Computed values

According to DFT-PBEsol, hexagonal Ga2S3 (P61) (+2% biaxial strain in the (0001) plane, other dimensions held) has a lowest optical phonon at the zone centre (negative if imaginary) of 42.48 cm⁻¹, a mean electronic relative permittivity of 6.085, a long-wavelength refractive index (mean over directions) of 2.467 and a birefringence (extraordinary less ordinary index) of 0.041. Measurements on unstrained Ga2S3 (β, monoclinic, Cc) find a size of the birefringence of 0.0239 (single crystal). Measurements on unstrained Ga2S3 (γ, F-43m) find an electronic permittivity of 5.8 (298 K, infrared reflectivity).
At the DFT-HSE06 level, monoclinic OsTlOCl$_4$ (C2/m) ((100)-plane biaxial strain: +1%) shows a density of states within about 0.2 eV of the Fermi level of 0.302 states/eV per atom.
According to TASK, Li2ZnSnSTe3 (Cm) has a theoretical smallest direct gap of 1.194 eV.
According to B1WC, hexagonal LiVTe$_2$ (lithium vanadium telluride) (P6$_3$/mmc) ((0001)-plane biaxial strain: -1%) has a volume of 20 Å³/atom.
According to DFT-HSE06, cubic Ba$_2$FeAgO$_6$ (barium iron silver oxide) (Fm$\bar{3}$m) (remark: not the ground state) has a largest spin moment on one atom of 3.074 μB.
At the DFT-r2SCAN level, NaInS2 (R-3m) shows a volume of 21 Å³/atom. In the lab, NaInS2 (R-3m) shows a volume of 20.76 Å³/atom (diffraction).
At the optB88-vdW level, B7N4As3 (I-4m2) shows a theoretical smallest direct gap of 0.306 eV.
At the r2SCAN0 level, orthorhombic MgCd$_2$O$_3$ (magnesium cadmium oxide) (Immm) shows a theoretical band gap of 2.8 eV.
At the PET-MAD-S 1.6 (machine-learned potential) level, monoclinic Y$_4$Te$_3$S$_4$ (C2/m) shows an energy of formation of -2.0 eV/atom.
At the DFT-r2SCAN level, rhombohedral MgB$_2$GeO$_6$ (R$\bar{3}$) ((11$\bar{2}$0)-plane biaxial strain: +3%) shows a volume of 9 Å³/atom.
At the DFT-r2SCAN level, tetragonal ordered CaZr$_{0.5}$Ti$_{0.5}$N$_2$ (P4mm) shows a volume of 15 Å³/atom.
At the DFT-HSE06 level, HfAuIn (P4/nmm) shows a theoretical band gap of 0.0 eV.
At the GAM level, CuPN2 (I-42d) shows a static permittivity of 11.
According to DFT-PBEsol, trigonal Cu-Ga-Al compound Cu$_2$GaAl$_2$ (P$\bar{3}$m1) has a theoretical band gap of 0.0 eV.
At the PET-MAD-S 1.6+D3(BJ) (machine-learned potential) level, tetragonal Sc$_2$AlN$_3$ (scandium aluminum nitride) (I4/mmm) (at a pressure of 4.5 GPa) shows a volume of 10 Å³/atom.
According to GAM, orthorhombic ordered Cd$_{0.25}$Hg$_{0.75}$S$_{0.25}$Te$_{0.75}$ (Amm2) ((001)-plane biaxial strain: -0.8%) has an energy relative to the unstrained cell of 0.641 meV/atom and a mean in-plane stress, positive in tension of -0.278 GPa.
According to DFT-HSE06, MgScRhSn (F-43m) (remark: doubtful) has a mean Fermi velocity of 7.678 10⁵ m/s.
At the vdW-DF2 level, NaFe2IO6 (R3) shows a largest spin moment on one atom of 3.656 μB.
At the DFT-r2SCAN level, K4InI3Br2 (C2/m) (+3% uniaxial strain along [010]) shows an energy relative to the unstrained cell of 3.311 meV/atom and a uniaxial stress, positive in tension of 0.806 GPa.
At the DFT-HSE06 level, CdHgBi2As2 (Pm) shows a theoretical band gap of 0.0 eV.
According to SevenNet-0 (machine-learned potential), rhombohedral Y$_2$ZnGeO$_6$ (R$\bar{3}$) has a lowest optical phonon at the zone centre (negative if imaginary) of 123.0 cm⁻¹.
At the DFT-PBEsol level, orthorhombic Al$_3$AsSb$_2$ (Imm2) shows a hole mass (harmonic mean over directions) of 0.194 m_e, a shear modulus (Hill average) of 31.84 GPa, a Young's modulus (Hill average) of 80.94 GPa, a Poisson's ratio (Hill average) of 0.271 and a Vickers hardness (empirical estimate) of 4.808 GPa.
At the DFT-r2SCAN level, monoclinic ordered Mg$_{0.2}$Zn$_{0.8}$Se$_{0.6}$Te$_{0.4}$ (Cm) ((001)-plane biaxial strain: +1%) shows a lowest optical phonon at the zone centre (negative if imaginary) of 51.26 cm⁻¹, a mean electronic relative permittivity of 6.482 and a long-wavelength refractive index (mean over directions) of 2.546.
At the DFT-r2SCAN level, zinc-blende CdSe (F-43m) (remark: doubtful: it includes the strain energy of another functional's geometry) shows an energy of formation of -0.8 eV/atom. Measurements on CdSe (α, P63mc) find a formation enthalpy of -143.1 kJ/mol (298.15 K, selected value from second and third law evaluations, vapour pressure and EMF).